Calculated properties

| Compound | Symmetry | Case | Theory | Remark | Result | expt. |
|---|---|---|---|---|---|---|
| 2H-molybdenum(IV) sulfide | - | Au_Mo defect, μi = μi(pure element) for every species | rev-vdW-DF2 with HSE06 band edges | not checked against measurements | formation energy with the Fermi level at midgap 6.73 eV; ground-state defect charge for EF − EV = Eg/2 -1 e | - |
| monoclinic AlCl3 (aluminum trichloride) | C2/m | - | RPBE//rev-vdW-DF2 | not checked against measurements | formation energy per atom -1.4 eV atom⁻¹ | formation enthalpy -704.3 kJ/mol (298.15 K, evaluated thermochemical table) |